Computed values

At the r²SCAN level, MoAs2 in P-6m2 shows an average volume per atom of 19.0 Å³ per atom. As measured, MoAs2 (C2) has a volume of 16.77 Å³/atom (diffraction). According to rVV10, WMo2S5Te in P3m1 (+1% biaxial strain in the (0001) plane, other dimensions held) has an energy difference ΔE with respect to the unstrained lattice of 2.828 meV/atom and a direction-averaged in-plane stress σip (positive for tension) of 2.277 GPa. According to r²SCAN, SC16 gallium monoarsenide in Pa-3, cubic (+3% uniaxial deformation along [001], cell otherwise fixed) has a lowest zone-center optical phonon frequency (negative if imaginary) of 70.45 cm⁻¹. According to HSE, cubic Au3 Se4 V1 in P-43m, cubic ((110)-plane biaxial strain: +0.75%) has a mass density of 7.100 g/cm3, a mean nearest-neighbour (NN) spacing of 2.452 Å, a shortest center-to-vertex distance in the Se coordination polyhedron of 2.387 Å, a maximum first-shell bond length around selenium of 2.562 Å and an out-of-plane strain ε⊥ for the (110) orientation of -0.672 %. At the GGA-PBEsol level, tetragonal ordered Mg0.4Hg0.4Zn0.2S in I-4m2, tetragonal shows a me* of 0.14 m_0. At the GGA-PBEsol level, tetragonal Be1 Cd2 S2 Te1 in I-4m2, tetragonal (remark: doubtful) shows an εs of 11.8. According to BEEF-vdW, orthorhombic Bi1 Ca2 Sb2 in Immm, orthorhombic has a lowest zone-center optical phonon frequency (negative if imaginary) of 45.38 cm⁻¹. According to LDA, In2SnPb in I-4m2 (+2% uniaxial strain along [010], other dimensions held) has a density of states N(E) averaged over approximately EF ± 0.2 eV of 0.515 states/eV per atom, an energy difference ΔE with respect to the unstrained lattice of 1.974 meV/atom and an applied uniaxial stress (σ > 0 for tension) of 1.116 GPa. According to r²SCAN, tetragonal Cr1 Pd1 Pt2 in P4/mmm, tetragonal has a lowest zone-center optical phonon frequency (negative if imaginary) of 112.6 cm⁻¹. According to HISS+SOC, monoclinic As2 O1 Ti1 Zr1 in C2/m, monoclinic has a calculated VBM–CBM gap of 0.00 eV. According to r²SCAN, trigonal Al1 As3 B1 Ga1 in P3m1, trigonal has an a-axis length of 3.808 Å, a lattice parameter c of 9.464 Å, a mass density of 4.642 g/cm3, a mean nearest-neighbour (NN) spacing of 2.269 Å, a shortest center-to-vertex distance in the As coordination polyhedron of 2.080 Å and a maximum first-shell bond length around arsenic of 2.442 Å. According to HSE, TiTaWCu in F-43m (remark: without LO-TO splitting) has a maximum zone-center phonon frequency (no LO-TO splitting) of 239 cm⁻¹. At the GGA-PBEsol level, rhombohedral Nb3 Ti2 in R-3m, rhombohedral shows an average volume per atom of 17.1 Å³ per atom. At the HSE level, cubic N1 Nd3 Pb1 in Pm-3m, cubic shows a calculated VBM–CBM gap of 0.00 eV. According to HSE, Ge2SiN4 in Imma has a calculated lowest direct bandgap of 3.718 eV. According to r²SCAN, TaPt5 in C2/m (-1.5% biaxial strain in the (001) plane) has a density of states N(E) averaged over approximately EF ± 0.2 eV of 0.595 states/eV per atom, an energy difference ΔE with respect to the unstrained lattice of 7.492 meV/atom and a direction-averaged in-plane stress σip (positive for tension) of -5.361 GPa.